Simulation summary

Calculations on RhPtGe (F4̄3m) with GGA-PBEsol yield a wavenumber of the lowest-lying optical phonon at the Brillouin zone centre (negative if imaginary) of 186.8 cm^-1.
With HSE06, we obtain for the (11-20) surface of HfZrCTe (P-3m1) (8.7 Å film) a calculated energy gap of 0.00 eV.
Experiment gives CaMoO4 (I41/a) a band gap of 3.87 eV (powder, optical band gap). Calculations on scheelite-type CaMoO4 (I41/a) with vdW-DF yield a calculated largest gap near E_F of 3.321 eV and a calculated HOMO-LUMO energy gap ΔE_HL of 3.321 eV.
Calculations on a neutral In monovacancy (site 2 of 2) in In₃AlP₃As (Cm) (32 atoms per supercell) with r²SCAN (remark: doubtful: the cell, or its vacuum, may be too small for this result) yield an average nearest-neighbor outward relaxation at the defect site of 0.290 Å and a maximum atomic displacement in the host lattice of 0.877 Å.
With GGA-PBEsol, we obtain for BaAl2S4 (Cccm) an incompressibility of 36 GPa.
Calculations on the (100) surface of La3Fe2N3P2 (I4/mmm) (5.6 Å film) with r²SCAN yield a magnetic moment per atom of 0.40 μ_B/atom.
Calculations on MgSc₃Ir₂ (P4/mmm) with r²SCAN yield a calculated energy gap of 0.00 eV.
Calculations on a neutral Hf-on-Sc antisite in Sc2HfZn6 (P6/mmm) (27-atom cell, from the pure elements) with vdW-DF3-opt2 (remark: doubtful: it includes the strain energy of another functional's geometry) yield an E_form of 0.43 eV.